compound	symmetry	case	method	remark	result	lab value
CdCl2-type CoCl2	R-3m	sheet, 1 layer	PBEsol0	-	largest local spin magnetic moment μ_spin 2.682 μB	-
cubic Na6MnCl8	Fm-3m, #225	-	PBE	-	largest local spin magnetic moment μ_spin 4.604 μB	-
monoclinic Li4MnFe3As4O16	Pm, #6	-	r²SCAN	not the ground state	largest local spin magnetic moment μ_spin 4.183 μB; mixing enthalpy with respect to Pnma LiMnAsO4 and Pnma LiFeAsO4 0.822 meV/atom	-
trigonal MgNi2O3(10-10)	P-3m1, #164	d_slab = 5.1 Å	PBEsol	doubtful	largest local spin magnetic moment μ_spin 0.660 μB	-
MgFe2O4	I41/amd	-	PBEsol	-	largest local spin magnetic moment μ_spin 3.718 μB	MgFe2O4 (spinel, Fd-3m): ordered moment = 3.89 μB (for Fe, Fe3+ on tetrahedral A site, 14 mol% Mg on A sites, neutron diffraction)
cubic manganese hexafluorozirconate	-	-	r²SCAN	-	largest local spin magnetic moment μ_spin 4.631 μB	-
trigonal Sn3PtSe8	P-3m1, #164	neutral Pt antisite on the Sn site (Pt_Sn) (site 2 of 2), cell size N_atoms = 36	LDA	-	largest local spin magnetic moment μ_spin 0.000 μB	-
hexagonal RhCu(11-20)	P-6m2, #187	d_slab = 4.0 Å	PBEsol	doubtful	largest local spin magnetic moment μ_spin 0.000 μB	-
CdCl2-type nickel chloride	-	atomically thin sheet, 3-layer stack	PBE+D3(BJ)	-	largest local spin magnetic moment μ_spin 1.473 μB	-
rhombohedral silver chromium disulfide (AgCrS2)	R3m, #160	(11-20) surface plane, d_slab = 3.5 Å	PBEsol	-	largest local spin magnetic moment μ_spin 2.811 μB	-
W3MoO12	Cm	N substituting for O (site 6 of 7), 4.17% N	r²SCAN	doubtful	largest local spin magnetic moment μ_spin 0.560 μB	-
tetragonal Na2CaOF2	P4/mmm, #123	neutral Na vacancy (V_Na), cell size N_atoms = 24	optB88-vdW	-	largest local spin magnetic moment μ_spin 0.275 μB	-
orthorhombic Al6P2AsSb3	Pmm2, #25	Ru-on-Al substitution (Ru_Al) (site 5 of 6), substituted fraction x = 1/24	r²SCAN	-	largest local spin magnetic moment μ_spin 0.612 μB	-
triclinic CuC2N2S2	P-1, #2	-	HSE06	not the ground state	largest local spin magnetic moment μ_spin 0.627 μB	ordered moment = 0.3 μB (for Cu, at 1.4 K, by neutron diffraction, on a powder)
Ru2Rh3Co3	P3m1	Zn substituting for Rh (site 1 of 3), 8.33% Zn	PBEsol	-	largest local spin magnetic moment μ_spin 1.746 μB	-
rhombohedral Sr2LaRuO6	R-3, #148	-	PBE	not the ground state	largest local spin magnetic moment μ_spin 1.912 μB	-
Be2SiGeAs4	I-4	neutral As vacancy, 32-atom cell	r²SCAN	-	largest local spin magnetic moment μ_spin 0.154 μB	-
tetragonal EuGa4	I4/mmm, #139	-	r²SCAN	-	largest local spin magnetic moment μ_spin 6.516 μB	-
trigonal GaAlN2	P3m1, #156	neutral Al vacancy (V_Al), cell size N_atoms = 36	PBE	-	largest local spin magnetic moment μ_spin 0.665 μB	-
double perovskite strontium copper tungstate	-	-	vdW-DF-cx	-	largest local spin magnetic moment μ_spin 0.000 μB	ordered moment = 0.57 μB (for Cu, 3 K, high-flux neutron powder diffraction)
orthorhombic K2MnS2	Ibam, #72	-	PBEsol	-	largest local spin magnetic moment μ_spin 4.058 μB	ordered moment = 2.279 μB (orthorhombic K2MnS2 type, single crystal, for Mn, 4 K, single-crystal neutron diffraction)
monoclinic chromium(III) chloride (CrCl3)	C2/m, #12	-	HSE03	-	largest local spin magnetic moment μ_spin 3.005 μB	CrCl3 (vacancy-ordered CdCl2 type): ordered moment = 3 μB (for Cr)
rhombohedral bismuth ferrite	R3c, #161	-	PBE	-	largest local spin magnetic moment μ_spin 3.522 μB	ordered moment = 4.11 μB (rhombohedrally distorted perovskite, single crystal, for Fe)
Sb4S3SeTe2	-	neutral Te vacancy (V_Te) (6-fold site) in a sheet, cell size N_atoms = 20	PBE	-	largest local spin magnetic moment μ_spin 0.000 μB	-
1T-Li2MnO2(0001)	-	d_slab = 5.2 Å	PBEsol	-	largest local spin magnetic moment μ_spin 4.393 μB	-
trigonal EuSnN2(11-20)	P3m1, #156	d_slab = 3.8 Å	PBE	-	largest local spin magnetic moment μ_spin 6.354 μB	-
triclinic TiSiN2O	P1, #1	neutral Ti vacancy (V_Ti), cell size N_atoms = 30	LDA	doubtful	largest local spin magnetic moment μ_spin 0.533 μB	-
trigonal Na14Mn2O9	P-3, #147	-	LDA+U	-	largest local spin magnetic moment μ_spin 4.445 μB	-
Cs3P2Cl9	P-3m1	neutral P vacancy, 28-atom cell	vdW-DF-C09	-	largest local spin magnetic moment μ_spin 0.306 μB	-
rhombohedral CrGaO3	R32, #155	-	PBE	-	largest local spin magnetic moment μ_spin 2.571 μB	-
MgMnZn2Cl8	-	sheet	PBEsol	-	largest local spin magnetic moment μ_spin 4.376 μB	-
CrSiTe3	R-3	-	vdW-DF-cx	-	largest local spin magnetic moment μ_spin 3.105 μB	ordered moment = 2.8 μB (rhombohedral van der Waals layered, single crystal, for Cr, 2 K, isothermal magnetization)